- Cr5Ir (P4/mmm), (001) in-plane biaxial strain of +3%: OFR2 (remark: doubtful) theoretical energy band gap 0.0 eV
- AuSbTe (C2/c): GW (G0W0 from HSE06) theoretical energy band gap 0.8 eV
- Nb2FeNi9 (P4/mmm), on the lattice of Zr2FeNi9: r²SCAN theoretical energy band gap 0.0 eV
- NaHg2GaS4 (Fmm2): GW (G0W0 from HSE06) theoretical energy band gap 2.0 eV
- NbZr3Se6Te2 (P3m1): DFT-LDA theoretical energy band gap 0.0 eV
- Li2Au2SeS (C2/m), +1% biaxial strain in (010), no Poisson relaxation: r²SCAN (remark: doubtful: two programs disagree under PBEsol) theoretical energy band gap 1.3 eV
- BeCd6Se5Te2 (R3m): HSE theoretical energy band gap 0.9 eV
- SrCu3Ge4O12 (Im-3), (001) in-plane biaxial strain of +1%: PBEsol+DMFT theoretical energy band gap 3.0 eV
- Sr2Lu2O5 (P4/mmm): r²SCAN theoretical energy band gap 2.8 eV
- SrPtCl6 (R-3m): DD-RSH-CAM theoretical energy band gap 3.8 eV
- Hf5TaNbC3 (P3m1): HSE theoretical energy band gap 0.0 eV
- In2AlGaSe4 (P1), (010) in-plane biaxial strain of -1.6%: r²SCAN theoretical energy band gap 0.5 eV
- LaTiO3 (Imma), with the lattice vectors of LaGaO3: PBEsol+DMFT theoretical energy band gap 0.0 eV; vs expt.: unstrained LaTiO3 (Pnma): band gap 0.2 eV (300 K, optical conductivity)
- AgInGeSe4 (I-4): r²SCAN50 theoretical energy band gap 4.3 eV; vs expt.: AgInGeSe4 (tetragonal): band gap 1.58 eV
- Ti3VMo4Pd4 (I4mm): HSE12s theoretical energy band gap 0.0 eV
- Hg4Zn4Se7Te (P3m1): ωB97X theoretical energy band gap 3.7 eV